Task: estimate the DD-PBE0 result for Te substituting for Cl (site 2 of 3) in Na4AgCl5 in C2/m (1 in 15) (remark: doubtful).
Answer: calculated widest gap near the Fermi level 2.763 eV

Q: What does GW (G0W0@r2SCAN) give for a neutral interstitial O atom in In1 P1 (32-atom supercell)?
A: The calculated widest gap near the Fermi level is 1.135 eV and the calculated gap between filled and empty levels is 1.135 eV.
In experiments on undoped In1 P1 (cubic (-43m), F-43m), the band gap is 1.35 eV.

Q: What does SCAN0 give for a neutral missing Si atom in tugtupite (Na4BeAlSi4O12Cl) (46-atom supercell) (remark: doubtful)?
A: The calculated widest gap near the Fermi level is 3.277 eV.

Q: What does HSE06 give for Pb5Sn2Se7 in Immm?
A: The calculated widest gap near the Fermi level is 0.324 eV and the calculated gap between filled and empty levels is 0.324 eV.

Task: estimate the DD-r2SCANH result for Cl1 I1 Rb1 in P-1, No. 2.
Answer: calculated widest gap near the Fermi level 4.334 eV and calculated gap between filled and empty levels 4.334 eV

Task: estimate the HSE06 result for Pb substituting for Sn in SnTiO3 in P-1 (1 in 6).
Answer: calculated widest gap near the Fermi level 3.453 eV and calculated gap between filled and empty levels 3.453 eV
In the lab, undoped SnTiO3 (R-3) shows a band gap of 1.82 eV (powder, diffuse reflectance).

Task: estimate the r2SCAN0 result for Al1 Li2 Se4 Tl1 in I-4, No. 82.
Answer: calculated widest gap near the Fermi level 3.348 eV and calculated gap between filled and empty levels 3.348 eV

Task: estimate the r2SCAN result for a neutral N interstitial in Ba1 La1 N1 O1 in Pmc21, No. 26 (32-atom supercell) (remark: doubtful: it relaxed to a cell whose proportions differ from the given one's by over 8%).
Answer: calculated widest gap near the Fermi level 0.563 eV and calculated gap between filled and empty levels 0.501 eV

Q: What does TPSSh give for an In substitutional on Si in Al1 Ca1 F1 O4 Si1 in C2/c, No. 15 (1 out of 4)?
A: The calculated widest gap near the Fermi level is 4.193 eV, the calculated gap between filled and empty levels is 1.303 eV, the net spin moment of the cell is 1 μB and the largest spin moment on one atom is 0.381 μB.

Task: estimate the HSE06 result for a neutral Ir antisite on the Zn site in Ir1 Y1 Zn4 in F-43m, No. 216 (24-atom supercell).
Answer: calculated widest gap near the Fermi level 0.728 eV and calculated gap between filled and empty levels 0.000 eV

Q: What does r2SCANh give for Bi6S11I in Cm (far pair)?
A: The calculated widest gap near the Fermi level is 1.571 eV and the calculated gap between filled and empty levels is 1.571 eV.

Q: What does HSE06 give for Ge3 S1 Sn2 Te4 in Cm, No. 8?
A: The calculated widest gap near the Fermi level is 0.791 eV and the calculated gap between filled and empty levels is 0.791 eV.

Task: estimate the DD-PBE0 result for a S substitutional on O (site 1 of 2) in Ca1 Cu2 O4 in Pmna, No. 53 (6.25% S-doped).
Answer: calculated widest gap near the Fermi level 2.239 eV and calculated gap between filled and empty levels 2.239 eV

Q: What does HSE06 give for a neutral P vacancy (site 2 of 2) in Ga8P3As5 in P2 (32-atom cell)?
A: The calculated widest gap near the Fermi level is 0.307 eV and the calculated gap between filled and empty levels is 0.000 eV.

Task: estimate the revM11 result for Ca2 Ge1 N4 Si1 in I-4, No. 82.
Answer: calculated widest gap near the Fermi level 10.76 eV and calculated gap between filled and empty levels 10.76 eV

Task: estimate the MS1 result for a Sc substitutional on Zr in Mo2 O8 Zr1 in C2/m, No. 12 (1 out of 4) (remark: doubtful: the cells may differ in a second way, such as a distortion that only some of them made, so their differences needn't come from the stated change).
Answer: calculated widest gap near the Fermi level 3.458 eV and calculated gap between filled and empty levels 0.000 eV